| crystal | space group | case | theory | remark | result | observed |
|---|---|---|---|---|---|---|
| GaBAs2 | P-4m2 | - | DFT (r2SCAN) | - | volume per atom 18.0 A^3/atom | - |
| Ti5Pt | Cmmm | - | DFT-PBEsol | without LO-TO splitting | highest-frequency Γ mode without LO–TO splitting 281 cm^-1 | - |
| Ti2ZnN MAX phase | - | +2.4% uniaxial strain along [1-100] | DFT (r2SCAN) | without LO-TO splitting | highest-frequency Γ mode without LO–TO splitting 615 cm^-1 | - |
| InGaN2 | P-4m2 | +2% biaxial strain in the (100) plane, other dimensions held | hybrid DFT (HSE06) | - | calculated band gap Eg 1.11 eV | In0.5Ga0.5N (alloy, wurtzite, P63mc): band gap 1.75 eV (film, 295 K, optical absorption) |
| BaCaW2S8 | I-4 | - | r²SCAN+D3(BJ) | - | mh* (harmonic average over directions) 1.506 m_0; Γ-point frequency of the computational cell's topmost phonon branch 486.4 cm^-1 | - |
| 10H-SiC | P3m1 | +0.5% uniaxial strain along [0001] | GFN1-xTB (tight binding) | - | calculated lowest direct band-gap energy E_dir 2.986 eV | unstrained SiC (cubic, F-43m): smallest direct gap 6.0 eV (300 K) |
| NiPtAl2 | P4/mmm | -0.8% uniaxial strain along [001] | DFT (r2SCAN) | - | average Poisson strain 0.344 % | - |
| TiZr3N4 | Pmmm | - | PBEsol+DMFT | - | maximum long-time d-shell magnetic moment in the paramagnetic phase 0.114 μ_B; largest instantaneous d-shell magnetic moment 1.431 μ_B; quasiparticle mass enhancement 1/Z 1.095 | - |
| MgZnS2 | I-42d | +3% uniaxial strain along [110] | hybrid DFT (HSE06) | - | calculated lowest direct band-gap energy E_dir 3.762 eV; strain energy 4.021 meV/atom; uniaxial tensile stress (negative in compression) 2.002 GPa | - |
| SrPdCuGe2 | I-4m2 | at 12 GPa | PET-OMAD-S (machine-learned potential) | - | volume per atom 16.7 A^3/atom | - |
| TiTaZnC | R3m | - | DFT-PBEsol | - | intrinsic resistivity at 300 K 41.9 μΩ-cm | - |
| Cs4Mg2SnSi | Amm2 | - | LC-ωPBE+SOC | - | calculated band gap Eg 4.46 eV | - |